Calculated properties

Formula & Space group & System & Theory & Remark & Result & observed \\
\hline
Al12Ni7Na10O36 & C2/m, no. 12 & - & HSE06 & - & calculated lowest direct bandgap 3.27 eV; calculated density 3.92 g/cm^3; E_compound − E_competing phases 58 meV/atom & - \\
InTbSiO5 & C2/c, no. 15 & - & r²SCAN & - & formation enthalpy -2.92 eV atom⁻¹ & - \\
Hf2Ni9Ge & P4/mmm & - & PBEsol & - & calculated density 11.10 g/cm^3; E_compound − E_competing phases 16 meV/atom; DOS(EF) 0.15 per eV per atom & - \\
Fe11O16 & Cm, no. 8 & - & r2SCAN+U & the magnetic order is undecided & magnetization M 0.96 μB/atom & - \\
TiSeF8 & P2_1, no. 4 & - & r2SCAN+rVV10 & - & formation enthalpy -2.75 eV atom⁻¹ & - \\
Rb6Ba4Ni5Ir5O30 & R-3m & - & r²SCAN & - & K0 88 GPa & - \\
Cs3AgI2 & P-3m1 & - & r²SCAN & - & K0 11 GPa & - \\
MnCoB3 & Cmcm & - & r²SCAN & - & average volume per atom 7.7 Å³ per atom & - \\
Pd5MgP4 & P-3m1, no. 164 & - & a learned potential, on a structure that the potential relaxed and DFT didn't & - & mean atomic volume of the structure optimised with a machine-learned potential and not with DFT 15.83 Å³ per atom; formation energy from a machine-learning potential on its own relaxed structure without DFT relaxation -0.346 eV atom⁻¹; ΔE_MLIP vs. competing phases (MLIP-relaxed, not DFT-relaxed) 240 meV/atom & - \\
WBeN2 & P6_3mc, no. 186 & - & r²SCAN & - & calculated density 10.35 g/cm^3; E_compound − E_competing phases -92 meV/atom; cohesive energy 6.25 eV atom⁻¹ & - \\
RuCr6 & P2_1/m, no. 11 & - & r²SCAN & - & formation enthalpy 0.03 eV atom⁻¹ & - \\
Sn2Nb & Fddd, no. 70 & without spin polarization & r²SCAN & - & average volume per atom 22.5 Å³ per atom & Sn2Nb (Fddd): volume = 22.12 Å³/atom (diffraction) \\
FeRh2Al3 & P4/mmm & - & r²SCAN & - & average volume per atom 12.9 Å³ per atom & - \\
Fe3Lu & R-3m, no. 166 & - & r²SCAN & - & K0 122 GPa & - \\
NiCu2S2 & P-42_1m, no. 113 & - & r²SCAN & - & calculated density 5.66 g/cm^3; E_compound − E_competing phases 22 meV/atom; cohesive energy 3.98 eV atom⁻¹; DOS(EF) 0.16 per eV per atom & - \\
ferrous bromide (FeBr2) & Pnma, no. 62 & - & r2SCAN+U+rVV10 & - & maximum on-site magnetic moment 3.62 μ_B; magnetic polarization J 0.00 T; FM stabilisation energy against the most favourable competing order -20.7 meV per magnetic atom & FeBr2 (CdI2 type, P-3m1): ordered moment = 4.4 μB (for Fe, extrapolated to 0 K); FeBr2 (P-3m1): saturation moment per atom = 1.416 μB (in a saturating field, 4.2 K, magnetization above the metamagnetic transition at 3.15 T) \\
Ca3TiOS4 & P-1 & - & r²SCAN & - & average volume per atom 20.7 Å³ per atom & - \\
SnS3 & P2_1/m, no. 11 & - & r2SCAN+rVV10 & - & formation enthalpy -0.37 eV atom⁻¹ & - \\
Fe4Pb3O9 & R-3, no. 148 & - & r2SCAN+U & - & formation enthalpy -1.44 eV atom⁻¹ & - \\
Ba3B2 & P6_3/mcm, no. 193 & - & r²SCAN & - & formation enthalpy -0.09 eV atom⁻¹ & - \\
Ag2SrF4 & I4/mcm, no. 140 & - & r2SCAN+rVV10 & - & magnetization M 0.00 μB/atom & - \\
Zn2Cu3O5 & P2/m, no. 10 & - & r²SCAN & - & average volume per atom 11.0 Å³ per atom & - \\
InAl3O6 & P42/mcm & - & r²SCAN & - & magnetization M 0.00 μB/atom & - \\
Al2SiTe & I-42d, no. 122 & (100) facet & r2SCAN+rVV10 & - & surface energy 0.91 J/m² & - \\